Fe3Al (Fm-3m) by rVV10 → elastic constant C33 215 GPa, elastic constant C44 144 GPa, elastic constant C66 144 GPa; vs observed: C44 138 GPa (sound velocities)
half-Heusler NbFeSb by vdW-DF3-opt2 → bulk modulus 174 GPa
beta-SrCN₂ by revTPSS → energy of formation -0.9 eV/atom; vs observed: SrCN2 (phase not stated): formation enthalpy -72.5 kcal/mol (298 K)
rutile MgF₂ (P4₂/mnm) by RPBE → highest phonon at Γ with LO-TO splitting 572 cm⁻¹
MgCu2-type ZrZn₂ by rVV10 → longitudinal speed of sound 5.04 km/s, transverse speed of sound 2.85 km/s, Debye temperature 367 K; vs observed: Debye temperature 340 K (single crystal, calorimetric, T^3 term of the specific heat below 7 K)
Cs2CdGe3Se8 (P212121) by PBE+D3 → energy of formation -0.6 eV/atom
CdSiO3 (P21/c) by rev-vdW-DF2 → energy of formation -2.2 eV/atom; vs observed: formation enthalpy -1189 kJ/mol (monoclinic, 298 K)
Ag₆Mo₁₀O₃₃ (P1̄) by r²SCAN+D3 (remark: of the electrons alone, at long wavelengths) → refractive index 2.26, birefringence 0.174
EuMg₂Sb₂ (P3̄m1), on the r2SCAN+rVV10 structure by PBE0 → calculated least direct gap 2.43 eV
double perovskite Ba2MgWO6 (Fm-3m) by B3LYP → electronic permittivity 3.99
rock-salt YbS by DFT-PBE → energy of formation -2.1 eV/atom; vs observed: formation enthalpy -97.9 kcal/mol, or -2.12 eV/atom (298 K)
Ba₂YInSe₅ (Cmc2₁) by DFT-PBEsol → lattice constant a 4.243 Å, lattice constant b 18.605 Å, lattice constant c 13.184 Å; vs observed: a = 4.252, b = 18.74, c = 13.271 Å (153 K, diffraction, on the paper's own axes)
Fe₃Al₂Si₄ (Cmcm) by MS2 → volume 12 Å³/atom; vs observed: volume 12.81 Å³/atom (293 K, diffraction)
LiCrGe₂O₆ (P2₁/c) by revPBE → net moment 0.3 μB/atom
niningerite (MgS) by PBE0 (remark: of the electrons alone, at long wavelengths) → refractive index 2.21, birefringence 0.000; vs observed: refractive index 2.271 (at 589 nm, 298 K)
epsilon-FeSi by B3LYP → bulk modulus 136 GPa; vs observed: bulk modulus 168.9 GPa (ultrasonic interferometry with synchrotron X-rays)